- titanium hafnium tantalum germanide (TiHfTaGe6) (space group P2, No. 3), at 4.5 GPa: GGA-PBEsol volume per atom 15.7 Å³/atom
- calcium titanium gold germanide (CaTiAu2Ge) (space group I-4m2, No. 119): HSE (remark: without LO-TO splitting) highest optical phonon frequency at Γ 227 1/cm
- magnesium yttrium zirconium carbide (MgYZr2C) (space group P4/mmm, No. 123): DFT-LDA formation energy -0.30 eV per atom
- Rb2PdF3Br (space group Amm2, No. 38): SevenNet-l3i5 (machine-learned potential) bulk modulus B0 16 GPa
- intermetallic HfZr3Au4Al4 (space group Imm2, No. 44): MACE-MPA-0 (machine-learned potential) volume per atom 18.6 Å³/atom
- tantalum nickel silicide (TaNi2Si2) (space group I4/mmm, No. 139): PET-OMAD-S (machine-learned potential) (remark: without LO-TO splitting) highest optical phonon frequency at Γ 560 1/cm
- MgAgAs-type TiPtGe, +1.6% biaxial strain in the (001) plane: AM05 strain-induced change in total energy 5.067 meV/atom, direction-averaged in-plane stress σip (positive for tension) 2.903 GPa
- SnMo2S5Se (space group Cm), -3% biaxial strain in the (001) plane, other dimensions held: r2SCAN+rVV10 min. optical phonon freq. at Γ (imag. as negative) 81.75 1/cm
- AlB2-type CrB2 (space group P6/mmm): PBEsol+DMFT max. long-lived d moment (PM state) 1.029 μB, instantaneous d-shell moment (maximum over sites) 2.138 μB, effective mass enhancement 2.518
- intermetallic W2CuPt (space group P4/mmm, No. 123): PET-MAD-S 1.6 (machine-learned potential) C44 120.0 GPa, Poisson's ratio (Voigt–Reuss–Hill average) 0.374
- wurtzite ZnTe (space group P6_3mc, No. 186), at 2 GPa: GGA-PBEsol theoretical energy band gap 1.46 eV; vs expt.: ZnTe (P63mc): band gap = 2.3 eV (nanostructure, micro-photoluminescence of single nanowires at room temperature)
- A15 Nb3Ir: r²SCAN bulk modulus B0 235 GPa
- TaNb2N5 (space group Cmc21): GGA-PBEsol electron band mass 0.38 m_0
- lanthanum yttrium phosphide (LaYP2) (space group P4/mmm, No. 123): HSE density of states within about 0.2 eV of the Fermi energy 0.033 states/eV per atom, G_Hill 56.04 GPa, E_Hill 136.9 GPa, C11 152.3 GPa, C12 65.04 GPa, C13 28.85 GPa
- Ca2HfS4 (space group I4/mmm): optPBE-vdW volume per atom 24.7 Å³/atom
- SrZrP2O8 (space group C2/m, No. 12): r²SCAN (remark: doubtful) hole effective mass (harmonic mean over directions) 5.390 m_0
- η-AuSn4 (space group Ccce, No. 68), +1.5% uniaxial strain along [100]: r²SCAN (remark: doubtful) strain-induced change in total energy 1.326 meV/atom
- YAgO2 (space group P63/mmc), at 8 GPa: WC theoretical minimum direct band gap 2.938 eV
- ThNBr (space group P4/nmm, No. 129): GGA-PBEsol (remark: doubtful: it relaxed to a cell whose proportions differ from the given one's by over 8%) volume per atom 20.6 Å³/atom
- LaNiAl2 (space group Cmcm): DFT-LDA volume per atom 18.8 Å³/atom
- Föppl-structure LiO, +4.5% shear strain between [0001] and [11-20]: DFT-LDA min. optical phonon freq. at Γ (imag. as negative) 135.5 1/cm, ε∞ (isotropic average) 3.248, static refractive index n(0) averaged over directions 1.802
- ω-Zr (space group P6/mmm): GGA-PBEsol (remark: without LO-TO splitting) highest optical phonon frequency at Γ 148 1/cm
- silver copper aluminum selenide (AgCuAl2Se4) (space group I-4, No. 82): vdW-DF2 (remark: without LO-TO splitting) highest optical phonon frequency at Γ 327 1/cm
- V2W3CN4 (space group P3m1, No. 156): GGA-PBEsol electrical resistivity at 300 K 22.9 micro-ohm cm
- GaInSSe (space group R3m, No. 160): GGA-PBEsol formation energy -0.41 eV per atom
- cesium lanthanum silver iodide (Cs2LaAgI6) (space group P-3m1, No. 164): PET-MAD-S 1.6 (machine-learned potential) C11 20.05 GPa, C12 7.59 GPa, C13 4.65 GPa, C33 23.13 GPa, C44 0.28 GPa
- CsRbLi4BiSb (space group Pmm2, No. 25): HSE unit-cell parameter a 4.834 Å, cell length b 7.529 Å, c-axis lattice parameter 6.948 Å, mass density 3.789 g/cm³, mean NN distance 3.002 Å, d_min(Rb–first shell) 3.595 Å
- Cu2In2STe2Se (space group P1, No. 1): PET-MAD-S 1.6 (machine-learned potential) volume per atom 26.3 Å³/atom
- Ti4MoWAl6 (space group C2/m), +1.6% uniaxial strain along [010]: PET-OMat-S (machine-learned potential) strain-induced change in total energy 1.716 meV/atom, uniaxial stress (+ tensile, − compressive) 2.250 GPa
- rhenium iron boride (ReFeB2) (space group Amm2, No. 38), on the lattice of MnFeB2: WC density of states within about 0.2 eV of the Fermi energy 0.722 states/eV per atom, mean Fermi velocity ⟨vF⟩ 2.938 10⁵ m/s, spin polarisation of the electronic states near the Fermi level -35.80 %, largest atomic spin magnetic moment 1.127 μB
- Cs2ZrBr5I (space group I4mm, No. 107), -1.6% biaxial strain in the (100) plane: HLE17 theoretical energy band gap 2.39 eV
- intermetallic Ti3RuAl3Sn2 (space group P-62m, No. 189): optB88-vdW density of states within about 0.2 eV of the Fermi energy 0.737 states/eV per atom